[PBE] Ba2FeNbO6 in P4/mmm, tetragonal, P4/mmm order with 67% unlike pairs: magnetic moment per atom = 0.4 μB/atom
[r²SCAN] Ca3NiTiO6 in R-3c, rhombohedral: magnetic moment per atom = 0.2 μB/atom
[PBE+D3(BJ)] VReS2Se2 in P3m1, trigonal: magnetic moment per atom = 0.1 μB/atom
[PBEsol] LaCrGe3 in P63/mmc, hexagonal, +3% biaxial strain in the (10-10) plane: magnetic moment per atom = 0.3 μB/atom [experiment: unstrained LaCrGe3 (hexagonal, P63/mmc): saturation moment per atom 0.24 μB (magnetization)]
[RPBE] Tl2VCS in P-6m2: magnetic moment per atom = 0.2 μB/atom
[optB86b-vdW] CaPdCoP2 in I-4m2, tetragonal: magnetic moment per atom = 0.0 μB/atom
[PBE+U] Eu2Pt3Si5 in Ibam, orthorhombic: magnetic moment per atom = 0.0 μB/atom
[PBE] EuSrO2 in P4/mmm: magnetic moment per atom = 1.7 μB/atom
[PBE+D3(BJ)] ordered PtReS3.5Se0.5 in P3m1, trigonal: magnetic moment per atom = 0.0 μB/atom
[PBEsol] TaFeGe in P-62m, hexagonal, spins alternating (0001) planes: magnetic moment per atom = 0.0 μB/atom
[LAK] spinel Fe2GeO4: magnetic moment per atom = 1.1 μB/atom
[r²SCAN] LiMnC2O6 in R-3, rhombohedral: magnetic moment per atom = 0.4 μB/atom
[PBEsol] ordered AgCoAl0.5Ga0.5O3 in Pmm2, orthorhombic, spins ferromagnetic: magnetic moment per atom = 0.5 μB/atom
[HSE06] W2TiVO8 in Immm, orthorhombic, -1.2% biaxial strain in the (001) plane (remark: not the ground state): magnetic moment per atom = 0.2 μB/atom
[r²SCAN] Ba2CrSn2O8 in P4bm: magnetic moment per atom = 0.2 μB/atom
[PBEsol] Eu3FeO in Pm-3m, -3% biaxial strain in the (110) plane: magnetic moment per atom = 4.7 μB/atom